Computed values

When B2NP (space group R3m) is calculated with PET-MAD-S 1.6 (machine-learned potential) (remark: without LO-TO splitting), the top optical phonon is 1008 cm⁻¹.
When C (space group Fd-3m) (+3% biaxial strain in the (110) plane) is calculated with PET-OMat-S+D3(BJ) (machine-learned potential) (remark: without LO-TO splitting), the top optical phonon is 1259 cm⁻¹. Experiment gives unstrained C (diamond, Fd-3m) a highest zone-centre phonon of 1332 cm⁻¹ (single crystal, T2g, Raman).
When hexagonal YGa₂ (space group P6/mmm) is calculated with r2SCAN, the elastic Debye temperature is 386.2 K.
We ran LDA on LiMn4O8 (space group R-3m) (+2% uniaxial strain along [0001]) (remark: doubtful) and found that its density of states within about 0.4 eV of the Fermi level is 0.320 states/eV per atom and its spin polarisation near the Fermi level is -97.70 %.
We ran PBE on rhombohedral GaAl₂B₂N₅ (space group R3m) (-3.6% uniaxial deformation along [0001]) (remark: without LO-TO splitting) and found that its top optical phonon is 1191 cm⁻¹.
We ran PBEsol on monoclinic Mg₅ZnO₆ (space group C2/m) (-1.2% (001) biaxial strain) and found that its lattice constant a is 15.31 Å, its lattice constant b is 2.951 Å, its lattice constant c is 5.195 Å, its density is 4.231 g/cm³, its mean distance to the nearest neighbour is 2.082 Å and its shortest distance from Mg to its first shell of neighbours is 2.073 Å.
We ran PET-OMAD-S (machine-learned potential) on Sc2BN3 (space group C2/m) and found that its energy of formation is -1.04 eV per atom.
When a nanosheet of Hf₂TiSnS₈ is calculated with r2SCAN, the ionization potential is 6.59 eV.
When trigonal Sn₃S₅Se (space group P3m1) (+3% uniaxial deformation along [0001]) is calculated with PBE+D3(BJ), the calculated band gap is 0.74 eV.
When monoclinic ordered Ge₀.₅Si₀.₅O₂ (space group P2₁/c) (-0.5% uniaxial deformation along [010]) is calculated with PBEsol, the lattice constant a is 5.130 Å, the lattice constant b is 4.301 Å, the lattice constant c is 5.129 Å, the density is 5.297 g/cm³, the mean distance to the nearest neighbour is 1.787 Å and the shortest distance from Ge to its first shell of neighbours is 1.863 Å.
When cubic LiNiAl₂ (space group Fm3̄m) is calculated with MACE-MPA-0 (machine-learned potential) (remark: without LO-TO splitting), the top optical phonon is 481 cm⁻¹.
When a nanosheet of NbO₂ is calculated with revPBE, the work function is 6.91 eV.
We ran PBE on trigonal Pt₄AlTlP₃I₃ (space group P3m1) (-1.5% uniaxial deformation along [0001]) (remark: doubtful: it relaxed to a cell whose proportions differ from the given one's by over 8%) and found that its volume is 23.8 Å³ per atom.
We ran PET-MAD-S 1.6 (machine-learned potential) on orthorhombic Cd₃SnSe₂Te₂ (space group Pmmm) and found that its volume is 26.6 Å³ per atom.
When MoP (space group P-6m2) (-1% biaxial strain in the (10-10) plane) is calculated with PBE (remark: without LO-TO splitting), the top optical phonon is 408 cm⁻¹. In the lab, unstrained MoP (P-6m2) shows a highest zone-centre phonon of 409 cm⁻¹ (single crystal, Raman at room temperature).
When tetragonal SrFeCdBi (space group I4/mmm) is calculated with PBEsol, the calculated band gap is 0.00 eV.
When orthorhombic GdSO₄F (space group Pnma) is calculated with PBE+U, the largest spin moment on one atom is 6.830 μB.
When orthorhombic PbSnSSe (space group Amm2) (+1.6% uniaxial deformation along [100]) is calculated with vdW-DF-C09, the volume is 26.0 Å³ per atom.
When cubic Mg₂OsH₆ (space group Fm3̄m) (+2% (111) biaxial strain) is calculated with HSE06@PBE, the calculated smallest direct gap is 4.565 eV.
When LiAg2Al (space group Fm-3m) is calculated with r2SCAN, the volume is 15.4 Å³ per atom. Measurements on it find a volume of 15.74 Å³/atom (diffraction).
We ran SevenNet-l3i5 (machine-learned potential) on monoclinic Y₃Sc₄N₇ (space group Cm) (-3% (001) biaxial strain) and found that its energy relative to the unstrained cell is 29.11 meV/atom and its mean in-plane stress, positive in tension is -12.39 GPa.
We ran LDA on Ni2Ge (space group P63/mmc) (at 15 GPa) and found that its volume is 10.4 Å³ per atom.
When orthorhombic In₄PbI₆ (space group Pbam) is calculated with PBEsol, the mean electron mass is 0.46 electron masses.
We ran PET-OMAD-S (machine-learned potential) on LiGaSe2 (space group R3m) and found that its bulk modulus is 36 GPa.
When orthorhombic Pb₄S₂SeTe (space group Pmm2) is calculated with PBE0@PBE, the calculated band gap is 1.10 eV.
When rhombohedral Ga₇AlP₂As₆ (space group R3) is calculated with GFN1-xTB (tight binding), the shear modulus (Hill average) is 35.16 GPa, the Young's modulus (Hill average) is 87.77 GPa, the elastic constant C11 is 107.5 GPa, the elastic constant C12 is 39.36 GPa, the elastic constant C13 is 32.69 GPa and the elastic constant C33 is 99.37 GPa.
We ran r2SCAN+D3(BJ) on orthorhombic H (space group Cmmm) (+0.75% [010]/[100] shear strain) and found that its mean distance to the nearest neighbour is 0.741 Å, its shortest distance from H to its first shell of neighbours is 0.741 Å and its longest distance from H to its first shell of neighbours is 0.741 Å.
We ran PBE on a nanosheet of VOBr (uniaxial strain ε_xx = +1%, x ∥ shortest lattice vector) and found that its work function is 5.03 eV.
When monoclinic HfO2 (space group P21/c) (+1.5% biaxial strain in the (100) plane) is calculated with PET-OMat-S (machine-learned potential), the volume is 11.9 Å³ per atom. In the lab, unstrained HfO2 (P21/c) shows a volume of 11.53 Å³/atom (diffraction).
We ran PBE on orthorhombic GeTi₂VO₈ (space group Cmm2) and found that its density is 4.673 g/cm³, its mean distance to the nearest neighbour is 1.931 Å, its lattice constant a is 6.457 Å, its lattice constant b is 6.478 Å, its lattice constant c is 5.901 Å and its mean distance from the Ge site to its 6 nearest neighbours is 1.926 Å.
When monoclinic MoRu₅ (space group Cm) is calculated with LDA, the volume is 13.4 Å³ per atom.
We ran revTPSS on MgCu4Sn (space group F-43m) (at 16 GPa) (remark: doubtful) and found that its density of states within about 0.2 eV of the Fermi level is 0.140 states/eV per atom.